Relaxed structures from a DFT study of interstitial Pt in LiNbO3 (R3c)

They can include metastable forms and reference structures, such as a clean host or a free molecule. Learned potentials proposed many of the starting structures, and made any amorphous part.

A periodic cell (Li16Nb16O48Pt, charge +2), relaxed in r2SCAN with forces of up to 0.33 eV/Å left:
81
Lattice="-5.1376 -8.8986 0 -10.2753 0 0 -5.1376 -2.9662 -9.2559" pbc="T T T"
Li -15.518 -11.842 -9.213
Li -17.925 -7.431 -9.242
Li -12.889 -7.41 -9.241
Li -15.345 -3.061 -9.03
Nb -17.999 -10.375 -8.57
Nb -12.827 -10.342 -8.474
Nb -15.419 -5.957 -8.53
Nb -10.329 -5.918 -8.509
O -14.544 -10.621 -7.732
O -17.312 -8.835 -7.675
O -6.845 -6.114 -7.664
O -9.553 -4.38 -7.693
O -11.857 -2.851 -7.691
O -9.345 -10.578 -7.615
O -12.176 -8.827 -7.564
O -14.434 -7.318 -7.637
O -9.356 -7.293 -7.649
O -11.997 -6.075 -7.601
O -14.752 -4.403 -7.646
O -6.702 -2.841 -7.635
Li -15.419 -8.95 -7.085
Li -12.9 -4.382 -6.98
Li -7.659 -4.434 -6.952
Li -10.282 -8.922 -6.896
Nb -7.73 -7.414 -6.301
Nb -10.278 -3.03 -6.295
Nb -12.843 -7.379 -6.221
Nb -5.138 -2.969 -6.197
O -16.089 -10.342 -5.477
O -13.843 -8.803 -5.354
O -11.276 -4.379 -5.373
O -6.163 -4.316 -5.359
O -13.721 -3.161 -5.354
O -8.615 -3.128 -5.372
O -10.949 -10.313 -5.324
O -8.735 -8.729 -5.323
O -16.395 -7.597 -5.277
O -11.22 -7.581 -5.302
O -13.629 -5.91 -5.268
O -8.373 -5.93 -5.259
Li -18.01 -10.367 -4.854
Li -5.254 -5.915 -4.656
Li -10.26 -5.966 -4.581
Li -7.663 -1.482 -4.611
Nb -15.349 -9.041 -4.092
Nb -12.801 -4.532 -3.975
Nb -10.317 -8.928 -3.883
Nb -7.742 -4.344 -3.927
Li -7.836 -7.189 -3.604
O -6.923 -9.346 -3.344
O -9.616 -7.361 -3.053
O -6.664 -5.659 -3.068
O -9.305 -1.416 -3.052
O -12.003 -9.057 -3.023
O -11.873 -5.842 -3.027
O -9.384 -4.65 -3.016
O -4.215 -4.52 -3.002
O -12.105 -3.008 -3.007
O -7.041 -2.831 -3.035
O -14.893 -7.434 -2.903
O -4.212 -1.367 -2.939
Li -12.86 -7.427 -2.255
Li -5.233 -2.882 -2.289
Li -10.242 -3.032 -2.233
Pt -6.323 -8.122 -1.912
Nb -2.555 -1.721 -1.695
Nb -10.219 -5.973 -1.572
Nb -5.06 -5.684 -1.639
Nb -7.732 -1.466 -1.574
O -7.949 -8.755 -0.895
O -13.577 -8.82 -0.715
O -11.273 -7.323 -0.734
O -13.704 -6.054 -0.745
O -10.937 -4.449 -0.693
O -5.881 -4.264 -0.721
O -3.593 -2.87 -0.672
O -8.699 -2.841 -0.694
O -11.175 -1.801 -0.723
O -6.059 -1.625 -0.684
O -8.601 -6.104 -0.628
O -5.92 -6.992 -0.349

A periodic cell (Li16Nb16O48Pt, charge +5, atomic moments summing to 0.9 μB), relaxed in r2SCAN with forces of up to 0.14 eV/Å left:
81
Lattice="-5.1376 -8.8986 0 -10.2753 0 0 -5.1376 -2.9662 -9.2559" pbc="T T T"
Nb -10.231 -5.945 -9.154
Li -5.143 -2.996 -9.208
Nb -18.043 -10.484 -8.556
Nb -12.743 -10.392 -8.569
Nb -15.474 -5.879 -8.555
O -14.524 -10.62 -7.688
O -9.411 -10.593 -7.652
O -17.35 -8.836 -7.676
O -14.389 -7.282 -7.667
O -14.745 -4.389 -7.663
O -6.712 -2.874 -7.651
O -12.167 -8.863 -7.624
O -9.412 -7.251 -7.617
O -11.849 -6.1 -7.609
O -6.829 -6.123 -7.631
O -9.62 -4.532 -7.637
O -11.881 -2.871 -7.607
Li -15.419 -8.907 -7.163
Li -7.67 -4.445 -6.963
Li -10.293 -8.978 -6.934
Li -12.925 -4.431 -6.948
Pt -10.313 -5.955 -6.428
Nb -7.606 -7.561 -6.282
Nb -13.018 -7.48 -6.262
Nb -10.225 -2.803 -6.308
Nb -5.155 -2.995 -6.211
O -11.149 -7.488 -5.377
O -8.601 -5.938 -5.397
O -11.145 -4.485 -5.39
O -16.146 -10.32 -5.33
O -10.929 -10.327 -5.339
O -13.855 -8.865 -5.335
O -8.695 -8.765 -5.336
O -16.273 -7.591 -5.333
O -13.507 -5.912 -5.337
O -6.195 -4.343 -5.348
O -13.742 -3.226 -5.344
O -8.655 -3.193 -5.34
Li -5.177 -5.89 -4.659
Li -12.896 -1.56 -4.669
Li -7.649 -1.528 -4.651
Li -10.298 -5.962 -4.067
Nb -15.413 -8.915 -3.931
Nb -10.268 -8.905 -3.901
Nb -12.861 -4.49 -3.888
Nb -7.736 -4.457 -3.896
O -11.971 -9.098 -3.088
O -6.724 -5.843 -3.087
O -12.153 -2.92 -3.104
O -6.82 -9.048 -3.032
O -14.703 -7.396 -3.024
O -9.634 -7.381 -2.964
O -11.853 -5.802 -2.958
O -9.377 -4.679 -2.969
O -4.258 -4.672 -3.033
O -7.063 -2.918 -3.043
O -9.331 -1.396 -3.014
O -4.131 -1.362 -3.035
Li -5.149 -2.976 -2.9
Li -12.773 -7.44 -2.333
Li -7.759 -7.365 -2.348
Li -10.321 -3.054 -2.33
Nb -5.11 -6.048 -1.68
Nb -7.822 -1.487 -1.674
Nb -2.493 -1.399 -1.702
Nb -10.284 -5.956 -1.493
O -5.924 -4.436 -0.781
O -3.468 -2.954 -0.817
O -6.013 -1.588 -0.788
O -8.388 -8.928 -0.679
O -13.546 -8.839 -0.726
O -11.309 -7.304 -0.657
O -6.147 -7.342 -0.732
O -8.599 -6.165 -0.663
O -13.807 -6.11 -0.676
O -10.937 -4.388 -0.667
O -8.659 -2.829 -0.682
O -11.154 -1.687 -0.733
Li -10.271 -8.833 -0.063
Li -12.77 -4.535 -0.052
Li -7.795 -4.497 -0.048

A periodic cell (Li16Nb16O48Pt, charge +5, atomic moments summing to 0.9 μB), relaxed in r2SCAN with forces of up to 0.30 eV/Å left:
81
Lattice="-5.1376 -8.8986 0 -10.2753 0 0 -5.1376 -2.9662 -9.2559" pbc="T T T"
Li -15.362 -3.027 -9.251
Li -12.899 -7.4 -9.237
Li -17.922 -7.35 -9.244
Pt -10.258 -2.961 -8.787
Nb -12.639 -10.337 -8.584
Nb -10.324 -6.101 -8.564
Nb -18.078 -10.251 -8.536
Nb -15.389 -5.926 -8.542
O -6.808 -6.14 -7.652
O -14.504 -10.6 -7.593
O -9.372 -10.566 -7.615
O -17.25 -8.844 -7.633
O -12.149 -8.833 -7.625
O -14.392 -7.289 -7.642
O -9.277 -7.288 -7.613
O -11.956 -6.077 -7.645
O -14.734 -4.382 -7.638
O -9.599 -4.366 -7.583
O -6.711 -2.864 -7.645
O -11.824 -2.838 -7.563
Li -7.685 -4.466 -7.063
Li -10.262 -8.896 -6.975
Li -15.399 -8.877 -6.921
Li -12.851 -4.463 -6.946
Nb -12.908 -7.403 -6.213
Nb -7.645 -7.343 -6.211
Nb -5.105 -3.026 -6.209
Nb -10.278 -2.96 -5.93
O -10.979 -10.348 -5.389
O -8.66 -8.793 -5.405
O -11.167 -7.57 -5.389
O -13.855 -8.762 -5.316
O -16.283 -7.585 -5.279
O -13.517 -5.855 -5.29
O -8.364 -5.867 -5.297
O -6.121 -4.357 -5.29
O -13.734 -3.173 -5.301
O -16.142 -10.316 -5.197
O -11.216 -4.378 -5.183
O -8.575 -3.077 -5.19
Li -15.388 -5.936 -4.655
Li -12.821 -10.304 -4.62
Li -10.219 -5.984 -4.63
Li -2.621 -1.499 -4.616
Nb -10.243 -8.893 -4.18
Nb -15.455 -8.84 -3.859
Nb -12.854 -4.517 -3.866
Nb -7.592 -4.421 -3.885
O -11.845 -9.146 -3.015
O -9.673 -7.4 -3.028
O -14.691 -7.328 -2.977
O -6.695 -5.83 -2.965
O -9.339 -4.647 -2.98
O -4.261 -4.612 -2.967
O -12.176 -2.915 -2.988
O -9.259 -1.316 -2.973
O -4.116 -1.262 -3.022
O -6.791 -9.009 -2.901
O -11.906 -5.835 -2.893
O -6.96 -2.948 -2.901
Li -7.765 -7.384 -2.46
Li -12.817 -7.504 -2.418
Li -5.065 -2.895 -2.399
Li -10.255 -2.945 -2.277
Li -10.239 -8.902 -1.802
Nb -10.182 -5.824 -1.69
Nb -2.536 -1.581 -1.65
Nb -5.106 -5.925 -1.646
Nb -7.78 -1.444 -1.647
O -13.444 -8.794 -0.701
O -6.083 -7.315 -0.68
O -8.614 -6.18 -0.677
O -13.712 -6.08 -0.66
O -10.934 -4.415 -0.686
O -5.841 -4.393 -0.674
O -8.689 -2.818 -0.695
O -3.595 -2.807 -0.679
O -11.18 -1.674 -0.684
O -8.554 -8.886 -0.62
O -11.09 -7.472 -0.607
O -5.96 -1.459 -0.624

A periodic cell (Li16Nb16O48Pt, charge +6, atomic moments summing to 1.8 μB), relaxed in r2SCAN:
81
Lattice="-5.1376 -8.8986 0 -10.2753 0 0 -5.1376 -2.9662 -9.2559" pbc="T T T"
Nb -18.033 -10.27 -8.607
Nb -12.691 -10.347 -8.616
Nb -10.3 -6.036 -8.613
Nb -15.387 -5.91 -8.408
O -9.386 -10.547 -7.653
O -14.517 -10.426 -7.722
O -12.116 -8.802 -7.654
O -9.451 -4.415 -7.723
O -11.911 -2.907 -7.715
O -17.292 -8.891 -7.591
O -14.364 -7.266 -7.576
O -9.252 -7.304 -7.649
O -11.863 -6.076 -7.592
O -6.797 -6.138 -7.579
O -14.729 -4.352 -7.576
O -6.738 -2.782 -7.591
Li -15.414 -8.785 -7.013
Li -12.89 -4.497 -6.996
Li -7.587 -4.469 -7.005
Li -10.251 -8.886 -6.87
Nb -10.239 -2.951 -6.863
Nb -12.775 -7.507 -6.238
Nb -7.801 -7.388 -6.234
Nb -5.047 -2.853 -6.233
O -16.042 -10.445 -5.282
O -10.931 -10.294 -5.317
O -13.81 -8.785 -5.282
O -8.702 -8.767 -5.321
O -16.297 -7.619 -5.341
O -11.142 -7.6 -5.31
O -8.391 -5.859 -5.274
O -13.46 -5.847 -5.343
O -6.133 -4.291 -5.35
O -11.142 -4.219 -5.282
O -13.698 -3.115 -5.279
O -8.703 -3.093 -5.287
Li -15.389 -5.92 -4.853
Li -12.749 -10.332 -4.606
Li -7.745 -10.314 -4.612
Li -10.271 -6.003 -4.611
Pt -10.252 -2.953 -4.099
Nb -15.441 -8.689 -3.973
Nb -12.967 -4.574 -3.971
Nb -7.481 -4.483 -3.978
Nb -10.25 -8.883 -3.876
O -9.418 -4.398 -3.057
O -11.925 -2.951 -3.053
O -9.413 -1.5 -3.062
O -11.94 -9.131 -3.012
O -6.743 -9.118 -3.018
O -14.658 -7.306 -3.003
O -9.619 -7.306 -3.006
O -6.685 -5.853 -3
O -11.81 -5.728 -3.011
O -4.281 -4.585 -3.004
O -7.067 -2.919 -3.007
O -4.067 -1.326 -3.003
Li -12.771 -7.461 -2.338
Li -7.759 -7.406 -2.331
Li -5.091 -2.881 -2.324
Li -10.257 -2.951 -1.719
Nb -5.112 -5.918 -1.598
Nb -10.283 -5.916 -1.543
Nb -7.675 -1.488 -1.545
Nb -2.531 -1.449 -1.548
O -13.52 -8.817 -0.761
O -8.564 -6.096 -0.763
O -3.539 -2.848 -0.765
O -8.341 -8.811 -0.695
O -11.272 -7.275 -0.699
O -6.062 -7.306 -0.694
O -13.715 -6.049 -0.689
O -5.838 -4.4 -0.694
O -6.006 -1.675 -0.698
Li -10.251 -8.888 -0.622
O -10.902 -4.387 -0.617
O -8.693 -2.805 -0.63
O -11.167 -1.675 -0.616
Li -12.778 -4.355 -0.009
Li -7.772 -4.438 -0.018
Li -10.205 -0.057 -0.009

A periodic cell (Li38Nb38O114Pt), relaxed in r2SCAN:
191
Lattice="7.7065 10.3818 4.6279 12.8441 -1.4831 -4.6279 -5.1376 11.8649 -4.6279" pbc="T T T"
O 8.468 9.046 -7.651
O 6.139 10.514 -7.666
O 8.575 11.711 -7.66
Li 5.144 8.933 -6.905
Li 10.303 8.91 -6.883
Li 7.667 13.35 -6.927
Nb 10.175 14.783 -6.266
Nb 10.27 5.95 -6.235
Nb 2.579 10.371 -6.24
Nb 7.693 10.421 -6.189
Li 12.63 16.295 -5.965
O 11.867 14.495 -5.48
O 9.281 4.583 -5.355
O 11.968 5.761 -5.359
O 1.588 9.01 -5.368
O 11.831 8.983 -5.365
O -0.865 10.227 -5.369
O 1.89 11.923 -5.378
O 9.211 13.433 -5.36
O 11.851 17.945 -5.378
O 12.135 3.034 -5.349
O 6.823 5.758 -5.32
O 4.419 7.502 -5.293
O 9.579 7.477 -5.349
O 6.71 9.04 -5.342
O 4.248 10.211 -5.349
O 9.363 10.222 -5.315
O 12.087 11.827 -5.35
O 6.973 11.945 -5.337
O 4.133 13.471 -5.347
O 6.807 14.671 -5.343
O 9.615 16.351 -5.329
Li 12.842 -1.407 -4.611
Li 10.257 2.966 -4.611
Li 2.557 7.421 -4.588
Li 7.7 7.427 -4.614
Li 12.837 7.42 -4.595
Li 0.009 11.87 -4.618
Li 5.113 11.875 -4.597
Li 10.245 11.869 -4.59
Li 7.714 16.329 -4.595
Nb 12.875 13.252 -4.029
Pt 13.988 15.615 -4.03
Nb 10.276 0.01 -3.914
Nb 7.703 4.456 -3.885
Nb 12.812 4.476 -3.925
Nb 0.001 8.895 -3.934
Nb 5.125 8.914 -3.887
Nb 10.279 8.882 -3.903
Nb -2.596 13.316 -3.922
Nb 2.541 13.322 -3.923
Nb 7.679 13.353 -3.887
Nb 10.32 17.767 -3.908
Nb 15.507 17.946 -3.929
O 13.817 3.078 -3.07
O 0.697 10.429 -3.056
O 13.872 11.929 -3.092
O 0.849 13.121 -3.097
O 11.117 13.08 -3.12
O -1.927 14.888 -3.104
O 16.495 16.536 -3.055
O 8.599 -0.179 -3.046
O 5.82 1.547 -3.036
O 10.952 1.552 -3.035
O 3.529 3.079 -3.009
O 8.702 3.087 -3.026
O 6.025 4.275 -3.029
O 11.159 4.282 -3.031
O 3.222 5.998 -2.994
O 8.406 5.99 -3.022
O 13.53 5.986 -3.026
O 0.997 7.538 -3.038
O 6.122 7.54 -3.033
O 11.262 7.516 -3.032
O -1.64 8.745 -3.02
O 3.455 8.747 -3.011
O 8.586 8.709 -3.036
O 13.727 8.713 -3.032
O 10.958 10.395 -3.008
O 16.114 10.424 -3.047
O 5.827 10.461 -3.031
O -1.599 11.96 -3.048
O 3.545 11.979 -3.038
O 8.653 11.98 -3.025
O 5.993 13.194 -3.033
O 16.308 13.172 -3.021
O 3.222 14.878 -3.044
O 8.398 14.885 -3.023
O 6.132 16.431 -3.038
O 0.94 16.485 -2.977
O 3.468 17.562 -3.041
O 8.623 17.608 -3.043
O 10.976 19.337 -3.047
O 11.269 16.45 -2.944
O 13.861 17.707 -2.92
O 13.267 14.546 -2.559
Li -0.051 14.798 -2.379
Li 7.71 1.479 -2.304
Li -0.021 5.938 -2.306
Li 5.122 5.935 -2.346
Li 10.279 5.932 -2.272
Li 15.415 5.95 -2.293
Li 2.563 10.384 -2.284
Li 7.712 10.384 -2.291
Li 12.847 10.365 -2.304
Li 5.119 14.845 -2.313
Li 10.308 14.787 -2.345
Li 7.721 19.27 -2.325
Li 15.534 14.793 -2.15
Nb 5.13 2.943 -1.607
Nb -0.017 2.984 -1.602
Nb 10.267 2.966 -1.586
Nb 2.538 7.416 -1.595
Nb 7.717 7.431 -1.605
Nb 12.848 7.407 -1.579
Nb 18.008 7.461 -1.615
Nb -0.006 11.821 -1.618
Nb 5.132 11.865 -1.594
Nb 10.304 11.906 -1.636
Nb 15.414 11.856 -1.613
Nb 2.508 16.196 -1.565
Nb 7.714 16.321 -1.6
Nb 5.18 20.792 -1.634
Nb 12.822 16.345 -1.524
O 1.951 18.027 -0.95
O 1.531 14.635 -0.933
O 1.877 0.076 -0.754
O 4.142 1.596 -0.725
O 1.652 2.779 -0.739
O 6.796 2.8 -0.71
O 4.43 4.505 -0.736
O 9.591 4.516 -0.725
O 1.581 6.046 -0.704
O 6.726 6.037 -0.734
O 11.851 6.049 -0.719
O 9.376 7.245 -0.71
O 14.516 7.233 -0.711
O 4.246 7.262 -0.737
O 1.864 8.951 -0.709
O 7.014 8.955 -0.725
O 12.156 8.96 -0.72
O 17.286 8.962 -0.726
O 4.136 10.503 -0.726
O 9.272 10.527 -0.741
O 14.415 10.491 -0.733
O 19.537 10.507 -0.735
O 1.664 11.645 -0.739
O 6.804 11.698 -0.719
O 11.963 11.706 -0.735
O 17.089 11.676 -0.731
O 4.447 13.407 -0.721
O 9.613 13.431 -0.729
O 14.774 13.376 -0.681
O 6.698 14.966 -0.726
O 4.197 16.121 -0.721
O 9.35 16.154 -0.677
O 7.011 17.872 -0.738
O 4.2 19.447 -0.712
O 1.692 20.656 -0.69
O 11.819 15.045 -0.562
Li 2.546 4.416 0.001
Li 7.728 4.446 0.042
Li 5.137 8.919 0.02
Li 10.275 8.916 -0.008
Li 15.41 8.885 0.016
Li 2.576 13.267 -0.012
Li 7.706 13.36 0.007
Li 12.841 13.386 -0.022
Li 5.127 17.793 0.002
Nb 5.13 5.94 0.61
Nb 10.26 5.923 0.732
Nb 2.561 10.37 0.722
Nb 7.742 10.395 0.692
Nb 12.858 10.384 0.695
Nb 5.135 14.825 0.711
Nb 10.253 14.834 0.751
O 5.788 7.444 1.609
O 10.962 7.481 1.59
O 3.566 9.019 1.589
O 8.707 9.019 1.575
O 13.838 9.022 1.579
O 6.04 10.19 1.578
O 11.169 10.226 1.569
O 8.383 11.933 1.585
O 6.111 13.458 1.583
O 8.544 14.661 1.595
O 5.808 16.377 1.581
O 3.523 5.767 1.654
Li 7.733 7.383 2.243
Li 5.144 11.866 2.321
Li 10.258 11.874 2.33

A periodic cell (Li16Nb16O48Pt), relaxed in r2SCAN with forces of up to 0.41 eV/Å left:
81
Lattice="-5.1376 -8.8986 0 -10.2753 0 0 -5.1376 -2.9662 -9.2559" pbc="T T T"
Li -15.398 -11.855 -9.253
Nb -17.967 -10.323 -8.579
Nb -15.365 -5.944 -8.625
Nb -12.861 -10.375 -8.525
Nb -10.274 -5.91 -8.543
O -9.39 -10.559 -7.708
O -14.544 -10.532 -7.684
O -17.294 -8.84 -7.653
O -12.154 -8.829 -7.667
O -9.23 -7.303 -7.665
O -9.559 -4.349 -7.688
O -11.851 -2.843 -7.686
O -6.705 -2.834 -7.7
O -14.443 -7.264 -7.598
O -11.914 -6.077 -7.616
O -6.71 -6.112 -7.603
O -14.727 -4.452 -7.603
Li -10.268 -8.887 -6.991
Li -7.689 -4.415 -6.984
Li -15.428 -8.885 -6.932
Li -12.832 -4.433 -6.935
Nb -12.808 -7.428 -6.254
Nb -7.811 -7.358 -6.253
Nb -10.337 -2.964 -6.275
Nb -5.116 -2.883 -6.273
Li -15.378 -5.844 -5.856
O -8.546 -5.764 -5.516
O -6.202 -4.208 -5.47
O -16.089 -10.319 -5.361
O -10.942 -10.254 -5.379
O -16.239 -7.623 -5.438
O -13.524 -5.875 -5.374
O -11.295 -4.308 -5.363
O -8.629 -3.04 -5.365
O -13.788 -8.793 -5.333
O -8.675 -8.774 -5.342
O -11.149 -7.573 -5.345
O -13.753 -3.132 -5.335
Li -17.938 -10.366 -4.601
Li -12.778 -10.353 -4.636
Li -10.324 -5.886 -4.631
Nb -7.792 -4.274 -4.001
Nb -15.3 -8.975 -3.902
Nb -10.267 -8.893 -3.915
Pt -6.577 -6.504 -3.881
Nb -12.907 -4.469 -3.924
O -11.879 -5.822 -3.059
O -9.456 -4.605 -3.103
O -6.972 -2.771 -3.141
O -11.934 -9.053 -3.017
O -6.745 -9.133 -3.048
O -9.594 -7.35 -3.032
O -4.248 -4.604 -2.976
O -12.178 -2.931 -3.041
O -9.267 -1.47 -3.021
O -4.132 -1.342 -3.02
O -14.579 -7.543 -2.885
O -6.97 -5.29 -2.406
Li -10.322 -2.998 -2.357
Li -12.77 -7.413 -2.265
Li -5.147 -2.963 -2.317
Li -7.874 -7.595 -2.085
Nb -10.297 -5.917 -1.651
Nb -5.144 -5.974 -1.641
Nb -7.676 -1.488 -1.608
Nb -2.535 -1.512 -1.61
O -11.285 -7.297 -0.756
O -13.515 -8.909 -0.69
O -8.376 -8.858 -0.727
O -6.16 -7.295 -0.72
O -8.682 -6.154 -0.689
O -13.71 -6.135 -0.711
O -10.976 -4.385 -0.742
O -8.625 -2.913 -0.74
O -3.485 -2.834 -0.679
O -11.113 -1.656 -0.735
O -5.99 -1.695 -0.733
O -5.633 -4.416 -0.562
Li -7.591 -4.55 -0.343
Li -5.144 -8.864 -0.024
Li -2.595 -4.472 -0.01

A periodic cell (Li16Nb16O48Pt), relaxed in r2SCAN with forces of up to 0.42 eV/Å left:
81
Lattice="-5.1376 -8.8986 0 -10.2753 0 0 -5.1376 -2.9662 -9.2559" pbc="T T T"
Nb -12.834 -10.334 -8.588
Nb -15.403 -5.898 -8.571
Nb -18.005 -10.373 -8.51
Nb -10.251 -5.928 -8.543
O -14.545 -10.546 -7.718
O -9.411 -10.531 -7.659
O -17.276 -8.823 -7.684
O -12.182 -8.834 -7.682
O -14.401 -7.308 -7.707
O -6.791 -6.109 -7.678
O -14.714 -4.349 -7.702
O -11.862 -2.839 -7.694
O -6.73 -2.838 -7.682
O -9.291 -7.294 -7.643
O -11.913 -6.101 -7.632
O -9.586 -4.41 -7.622
Li -15.401 -8.877 -6.977
Li -7.699 -4.456 -6.952
Li -12.839 -4.423 -6.964
Li -10.311 -8.888 -6.939
Nb -12.958 -7.353 -6.277
Nb -7.676 -7.426 -6.263
Nb -5.191 -2.964 -6.268
Nb -10.263 -2.858 -6.282
O -11.152 -7.719 -5.461
O -13.727 -5.756 -5.541
O -10.968 -10.35 -5.35
O -16.102 -10.25 -5.381
O -13.856 -8.766 -5.376
O -8.661 -8.8 -5.352
O -8.333 -5.862 -5.405
O -6.172 -4.32 -5.361
O -11.363 -4.172 -5.444
O -16.302 -7.569 -5.349
O -13.786 -3.053 -5.348
O -8.64 -3.134 -5.329
Li -10.102 -5.532 -5.088
Li -17.915 -10.37 -4.612
Li -12.82 -10.331 -4.606
Li -5.186 -5.9 -4.636
Nb -12.934 -4.321 -3.993
Nb -10.146 -8.976 -3.915
Nb -15.409 -8.884 -3.912
Pt -11.835 -6.65 -3.907
Nb -7.708 -4.442 -3.922
O -11.883 -9.148 -3.057
O -9.436 -4.683 -3.129
O -4.348 -4.606 -3.099
O -12.128 -2.832 -3.102
O -6.808 -9.078 -3.036
O -14.755 -7.342 -3.016
O -6.76 -5.823 -3.037
O -7.036 -2.928 -3.016
O -4.128 -1.471 -3.028
O -9.269 -1.339 -3.033
O -9.437 -7.536 -2.908
O -12.196 -5.424 -2.434
Li -7.638 -7.433 -2.27
Li -10.265 -2.985 -2.335
Li -5.164 -2.982 -2.292
Li -13.062 -7.465 -1.989
Nb -10.287 -5.963 -1.652
Nb -5.176 -5.877 -1.628
Nb -7.671 -1.47 -1.603
Nb -2.554 -1.504 -1.602
O -6.168 -7.285 -0.755
O -8.385 -8.895 -0.707
O -13.531 -8.831 -0.718
O -11.297 -7.287 -0.719
O -13.845 -6.138 -0.651
O -8.607 -6.116 -0.725
O -10.799 -4.373 -0.676
O -5.853 -4.362 -0.727
O -3.526 -2.889 -0.722
O -8.639 -2.825 -0.713
O -11.136 -1.665 -0.736
O -5.997 -1.645 -0.715
Li -12.771 -4.498 -0.12
Li -10.274 -8.863 -0.027
Li -5.148 -8.88 -0.011
Li -7.75 -4.455 -0.011

A periodic cell (Li16Nb16O48Pt, charge +6, net moment 2 μB), relaxed in HSE06 with forces of up to 0.13 eV/Å left:
81
Lattice="-5.1376 -8.8986 0 -10.2753 0 0 -5.1376 -2.9662 -9.2559" pbc="T T T"
Li -7.712 -7.481 -9.139
Li -12.773 -7.451 -8.834
Nb -18.008 -10.444 -8.548
Nb -15.371 -6.029 -8.528
Nb -10.265 -5.969 -8.514
Nb -12.827 -10.433 -8.375
O -9.351 -10.691 -7.67
O -17.366 -8.929 -7.677
O -9.256 -7.286 -7.682
O -6.723 -6.244 -7.674
O -14.74 -4.463 -7.664
O -9.656 -4.451 -7.673
O -14.495 -10.608 -7.628
O -12.162 -8.92 -7.572
O -14.357 -7.29 -7.62
O -11.9 -6.224 -7.571
O -11.836 -2.855 -7.647
O -6.728 -2.896 -7.625
Li -7.735 -4.595 -7.159
Li -10.187 -8.957 -7.089
Li -12.819 -4.516 -7.08
Li -15.428 -8.886 -7.034
Nb -5.092 -3.15 -6.308
Nb -10.386 -2.959 -6.279
Nb -7.689 -7.516 -6.241
Nb -12.744 -7.397 -6.159
O -8.724 -8.809 -5.372
O -16.333 -7.725 -5.361
O -8.35 -5.963 -5.402
O -8.663 -3.217 -5.367
O -10.927 -10.464 -5.342
O -16.071 -10.403 -5.289
O -13.79 -8.801 -5.318
O -13.484 -5.947 -5.273
O -6.11 -4.389 -5.344
O -11.306 -4.312 -5.329
O -13.783 -3.258 -5.326
O -11.173 -7.646 -5.215
Li -10.249 -5.933 -4.783
Li -12.863 -1.536 -4.758
Li -15.454 -6.037 -4.713
Li -7.724 -1.572 -4.629
Nb -7.798 -4.432 -4.192
Nb -10.328 -9.196 -4.094
Nb -15.206 -8.902 -4.042
Nb -12.824 -4.477 -3.998
O -9.296 -4.811 -3.056
O -11.862 -9.239 -3.035
O -6.83 -8.924 -2.968
O -9.362 -7.495 -2.959
O -14.792 -7.426 -3.017
O -6.805 -5.917 -2.97
O -11.818 -5.81 -3.039
O -4.21 -4.695 -3.017
O -7.131 -3.103 -3.022
O -12.195 -2.942 -3.046
O -9.281 -1.339 -3.025
O -4.07 -1.343 -3.044
Li -10.197 -2.988 -2.407
Li -5.204 -2.957 -2.37
Li -12.822 -7.568 -2.34
Pt -7.691 -7.464 -2.07
Nb -10.449 -5.904 -1.656
Nb -5.017 -5.841 -1.678
Li -7.725 -4.469 -1.671
Nb -2.537 -1.727 -1.619
Nb -7.691 -1.548 -1.582
O -8.308 -8.858 -0.796
O -11.252 -7.299 -0.756
O -6.217 -7.318 -0.798
O -8.546 -6.176 -0.819
O -13.446 -8.926 -0.72
O -13.797 -6.203 -0.69
O -10.926 -4.456 -0.693
O -5.871 -4.498 -0.709
O -8.662 -2.947 -0.742
O -3.562 -2.889 -0.69
O -11.201 -1.755 -0.729
O -6.057 -1.799 -0.726
Li -10.246 -0.082 -0.119
Li -5.164 -0.07 -0.104

A periodic cell (Li16Nb16O48Pt, charge +5, net moment 1 μB), relaxed in HSE06 with forces of up to 0.13 eV/Å left:
81
Lattice="-5.1376 -8.8986 0 -10.2753 0 0 -5.1376 -2.9662 -9.2559" pbc="T T T"
Nb -12.943 -10.284 -8.584
Nb -10.322 -6.038 -8.575
Nb -18.043 -10.338 -8.541
Nb -15.402 -5.889 -8.425
O -9.408 -10.609 -7.684
O -17.406 -8.841 -7.658
O -9.653 -4.422 -7.678
O -11.887 -2.797 -7.7
O -14.537 -10.531 -7.637
O -12.24 -8.845 -7.623
O -14.434 -7.247 -7.578
O -9.32 -7.237 -7.606
O -11.938 -6.164 -7.625
O -6.794 -6.142 -7.59
O -6.797 -2.772 -7.644
O -14.779 -4.401 -7.52
Li -12.845 -4.441 -7.067
Li -15.513 -8.888 -6.998
Li -10.258 -8.913 -7
Li -7.752 -4.489 -6.928
Nb -10.289 -3.081 -6.485
Nb -5.388 -2.876 -6.355
Nb -12.861 -7.418 -6.294
Nb -7.677 -7.363 -6.228
O -11.345 -4.197 -5.352
O -16.224 -10.383 -5.277
O -10.945 -10.304 -5.34
O -8.649 -8.833 -5.313
O -13.864 -8.737 -5.313
O -16.361 -7.639 -5.325
O -11.215 -7.607 -5.334
O -13.501 -5.863 -5.347
O -8.364 -5.905 -5.315
O -6.217 -4.205 -5.335
O -8.802 -3.161 -5.313
O -13.76 -2.92 -5.276
Li -10.257 -5.862 -4.69
Li -5.252 -5.873 -4.669
Li -7.724 -1.546 -4.641
Pt -2.591 -1.487 -4.382
Nb -15.286 -8.851 -3.965
Nb -12.904 -4.623 -3.961
Li -10.289 -2.989 -3.966
Nb -10.407 -8.752 -3.945
Nb -7.738 -4.424 -3.885
O -6.869 -9.139 -3.113
O -4.232 -4.628 -3.052
O -12.166 -2.868 -3.12
O -4.093 -1.309 -3.099
O -11.927 -9.099 -3.002
O -14.816 -7.383 -2.988
O -9.682 -7.339 -3.015
O -11.885 -5.756 -2.993
O -6.735 -5.726 -3.017
O -9.434 -4.563 -3.034
O -7.135 -2.893 -3.022
O -9.379 -1.368 -3.019
Li -7.752 -7.386 -2.414
Li -5.195 -2.962 -2.399
Li -12.867 -7.426 -2.198
Li -10.252 -2.915 -1.864
Nb -10.32 -5.87 -1.565
Nb -5.19 -5.936 -1.585
Nb -7.727 -1.486 -1.554
Nb -2.591 -1.465 -1.438
O -13.493 -8.838 -0.743
O -8.413 -8.843 -0.681
O -11.322 -7.179 -0.718
O -6.204 -7.225 -0.714
O -13.835 -6.139 -0.711
O -8.661 -6.107 -0.691
O -10.917 -4.36 -0.665
O -5.812 -4.388 -0.698
O -3.57 -2.815 -0.681
O -6.094 -1.705 -0.712
O -8.752 -2.758 -0.619
O -11.228 -1.653 -0.615
Li -10.39 -8.873 -0.205
Li -15.399 -8.827 -0.094
Li -7.756 -4.407 -0.104
Li -12.83 -4.474 -0.013
